Computed values

BiC2GaTi4 (space group P-6m2) (under uniaxial strain of +1.5% in the [0001] direction, other dimensions fixed) was studied in r²SCAN, where its computed band gap equals 0.0 eV.

As measured, Pd (Fm-3m) has a bulk modulus of 190.9 GPa (fcc). fcc Pd was studied in GGA-PBEsol, where its K_0 equals 205 GPa.

the sodium lithium vanadium oxide NaLiVO2 (space group Cm) (+0.75% strain applied along the [010] axis) was studied in GGA-PBE, where its atomic volume equals 13 A^3/atom.

body-centered cubic Mo (+2.4% strain applied along the [111] axis) was studied in GGA-PBE, where its DOS within ~0.2 eV of E_F equals 0.631 states/eV per atom, its average Fermi velocity equals 7.854 10⁵ m/s, its ΔE vs. the undeformed cell equals 7.303 meV atom⁻¹ and its uniaxial tensile stress (negative in compression) equals 5.781 GPa.

Within GGA-PBE, MoSeTe (space group P-6m2) (remark: doubtful) is found to have a m_e* of 0.47 m_0.

In the lab, Sc2O3 (Ia-3) shows a band gap of 6.3 eV. Within HSE, Sc2O3 (space group R-3c) is found to have a computed band gap of 6.1 eV.

A sheet of GeBiSbSe4 was studied in WC (remark: doubtful), where its electron affinity (EA) equals 4.9 eV.

Within PBE0, Cs2GeSe3 (space group C2/m) is found to have a computed band gap of 3.4 eV.

Within MACE-MPA-0 (machine-learned potential), the tin strontium titanium oxide SnSrTi2O6 (space group P4/mmm) is found to have a minimum optical phonon frequency ω_min at the Γ point (imaginary modes negative) of -173.4 1/cm.

the lanthanum gallium aluminum oxide La2GaAlO6 (space group P4/mmm) was studied in GGA-PBE, where its computed E_g (direct) equals 3.643 eV.

Within GGA-PBE, the potassium tantalum sulfide KTaS3 (space group R3c) (remark: doubtful) is found to have a harmonic mean of the directional hole effective masses of 0.811 m_0.

Within RPBE, Ag5SnPbO6 (space group P312) is found to have a DOS within ~0.4 eV of E_F of 0.124 states/eV per atom.